compound	space group	system	method	remark	result	lab value
avogadrite (KBF4)	-	(001) slab, 10.5 Å slab	r2SCAN	-	surface energy 0.18 J/m²	-
Sr2CaZn9	C2/m	-	PBEsol	doubtful: it relaxed to a cell whose proportions differ from the given one's by over 8%	density of states within about 0.4 eV of the Fermi level 0.465 states/eV per atom; shear modulus (Hill average) 23.35 GPa; Young's modulus (Hill average) 61.24 GPa; elastic constant C11 81.05 GPa; elastic constant C12 40.95 GPa; elastic constant C13 34.57 GPa	-
MgAgSn	I4/mmm	-	r2SCAN	-	formation energy -0.07 eV per atom	-
RuCo2CuAl4(100) surface	I4/mmm, #139	7.9 Å slab	HSE06	-	density of states within about 0.2 eV of the Fermi level 0.266 states/eV per atom; spin polarisation near the Fermi level -11.39 %; largest spin moment on one atom 1.646 μB	-
Cu2CdSnSeTe3	Cm, #8	-	PBEsol	-	density of states within about 0.4 eV of the Fermi level 0.142 states/eV per atom; shear modulus (Hill average) 19.96 GPa; Young's modulus (Hill average) 53.27 GPa; Poisson's ratio (Hill average) 0.335	-
CaMgVO4F	C2/c, #15	-	HSE06	-	lattice constant a 6.779 Å; lattice constant b 8.967 Å; lattice constant c 7.159 Å	-
CdHgZn4S6	P3m1	neutral Zn vacancy (site 3 of 4), 36-atom cell, from the pure elements	MACE-MPA-0+D3(BJ) (machine-learned potential)	-	formation energy 3.61 eV	-
FeAl3(001) surface	P42/mnm, #136	9.4 Å slab	r2SCAN	-	surface energy 2.30 J/m²	-
ordered In0.2Al0.8As0.6Sb0.4(010) surface	Imm2, #44	8.4 Å slab	HSE06	-	calculated band gap 1.40 eV	-
MgIn2Ga(110) surface	I-4m2, #119	6.6 Å slab	r2SCAN	-	density of states within about 0.2 eV of the Fermi level 0.426 states/eV per atom	-
LiMgFeO3	C2	Sn substituting for Fe, 1 in 8	PBEsol	doubtful: the moment doesn't fit the electron count, so bands are partly filled on this k-mesh	net spin moment of the cell 4.495 μB; largest spin moment on one atom 3.749 μB	-
W2MoCo3	Pmm2	-	PBEsol	-	density of states within about 0.4 eV of the Fermi level 1.175 states/eV per atom	-
Au6Cu2Ga	C2/m, #12	Au_Ga (q = 0), calculated in a cell of 36 atoms	HSE06	-	density of states within about 0.4 eV of the Fermi level 0.232 states/eV per atom	-
MoSi2-type Cr2Al	-	Ti_Cr, 1/18 substitution	PET-OMat-S (machine-learned potential)	-	substitution energy 0.04 eV	-
LaC8	P6/mmm	(10-10) surface, 8.6 Å film	HSE06	doubtful: it includes the strain energy of another functional's geometry	surface energy 2.26 J/m²	-
Sc4BiAs2	P21/m	Sb substituting for Bi, 1 in 4	optB88-vdW	-	density of states within about 0.4 eV of the Fermi level 0.665 states/eV per atom	-
Li2PbSnS2Se2	C2, #5	As_S, 1/8 substitution	LDA	-	net spin moment of the cell 1 μB; largest spin moment on one atom 0.217 μB	-
MgLuAlO4(11-20) surface	R3m, #160	5.0 Å slab	BEEF-vdW	-	ionization energy 5.51 eV	-
Mg8LaSb6	R-3, #148	-	PET-OMat-S (machine-learned potential)	-	bulk modulus 40 GPa	-
MnCo5Ni4	Pmmm	-	HSE06	-	magnetic moment 1.74 μB per atom	-
La2Fe3	P-3m1	-	HISS	-	calculated band gap 0.00 eV	-
Ni5Ga2Sb(100) surface	I4/mmm, #139	7.5 Å slab	r2SCAN	-	surface energy 1.55 J/m²	-
H-phase Ti2AlN	-	-	HSE12	-	density of states within about 0.4 eV of the Fermi level 0.298 states/eV per atom	-
4Hb-TaS2	P63/mmc, #194	Gd_Ta (site 2 of 2), 6.25% Gd doping	rVV10+SOC	doubtful	net spin moment of the cell 7.15 μB	-
GaAl3B2P6	C2	Se substituting for P (next to 2 Al and 2 B), 1 in 18	r2SCAN+rVV10	doubtful	substitution energy 0.64 eV	-
4H-PbI2	-	two-dimensional structure, 3 monolayers	HSE06@PBE	-	electron affinity 3.67 eV	-
ZrSe2	R-3m	sheet, 1 layer	rVV10	-	electron affinity 5.23 eV	ZrSe2 (P-3m1): electron affinity = 5.02 eV ((001) face, photoemission threshold minus known band gap)
CsRb2LaF6	C2/m, #12	-	HSEsol	-	calculated smallest direct gap 7.497 eV	-
YNi2Cu4	I4/mmm, #139	-	MACE-MPA-0 (machine-learned potential)	-	volume 13.9 Å³ per atom	-
CaNiGa4	Pmma	-	PBEsol	-	lattice constant a 7.540 Å; lattice constant b 3.947 Å; lattice constant c 6.822 Å	-
BaGa2Al4	Cmmm, #65	-	MACE-MPA-0 (machine-learned potential)	without LO-TO splitting	highest zone-center phonon 247 cm⁻¹	-
epsilon-TiO	-	-	PBEsol	doubtful: the average over energy may be far from the value at the Fermi level itself, and can even change the other way	density of states within about 0.4 eV of the Fermi level 0.260 states/eV per atom	-